Simulation summary

When the (11-20) surface of Al2PSb (P3m1) (4.1 Å film) is calculated with HSE06@PBE, the ionisation energy is 5.9 eV. In the lab, AlAs (F-43m) shows an ionisation energy of 6 eV. We ran PBE on the (11-20) surface plane of WZ AlAs (16.2 Å thick) and found that its ionisation energy is 5.3 eV. We ran HSE06 on the (110) surface plane of Si-I (3.8 Å layer with hydrogen surface passivation) and found that its ionisation energy is 5.5 eV. Experiment gives SiO2 (amorphous) an ionisation energy of 9.4 eV. We ran PBEsol on the (100) surface plane of SiO₂ (I4₁/amd, tetragonal) (5.3 Å thick) and found that its ionisation energy is 6.9 eV. We ran PW91 on the (101) surface of SrFe2As2 (I4/mmm) (3.7 Å film) (remark: doubtful) and found that its ionisation energy is 4.5 eV. When a (11-20) film of GeTe (about 10 Å thick, with Pb for the outermost Ge) is calculated with PBEsol, the ionisation energy is 4.0 eV. When the (11-20) surface of wurtzite MgTe (P63mc) (9.2 Å film) is calculated with LDA, the ionisation energy is 6.2 eV. When the (110) surface of InN (F-43m) (3.6 Å film) is calculated with PBE+D3(BJ), the ionisation energy is 5.4 eV. When the (100) surface plane of rutile-type ZrO₂ (P4₂/mnm, tetragonal) (9.7 Å thick) is calculated with LDA, the ionisation energy is 7.8 eV. When the (11-20) surface plane of In₂PAs (R3m, rhombohedral) (8.6 Å thick) is calculated with PBE, the ionisation energy is 5.1 eV. When the (11-20) surface plane of Hg₂PBr (R3m, rhombohedral) (6.5 Å thick) is calculated with LDA, the ionisation energy is 5.8 eV. When the (010) surface plane of Sc₃InAlN₅ (Cm, monoclinic) (4.5 Å thick) is calculated with r²SCAN, the ionisation energy is 4.1 eV. When SnO2 (rutile, P42/mnm) is measured, the ionisation energy is 8.5 eV. When the (001) surface plane of α-PbO2-type SnO₂ (Pbcn, orthorhombic) (10.5 Å thick) is calculated with PBEsol, the ionisation energy is 7.3 eV. We ran PBE+D3(BJ) on a 2D form of In₂PBr (Pmn2₁, orthorhombic) (2 ML) (remark: doubtful: the k-points may have missed a band edge, or a crossing of bands) and found that its ionisation energy is 5.7 eV. When the (11-20) surface plane of ScTlS₂ (P6₃/mmc, hexagonal) (3.7 Å thick) is calculated with r²SCAN, the ionisation energy is 6.0 eV. When the (100) surface plane of Ga₂AlAs₂Sb (Pmn2₁, orthorhombic) (6.2 Å thick) is calculated with vdW-DF-C09, the ionisation energy is 4.9 eV.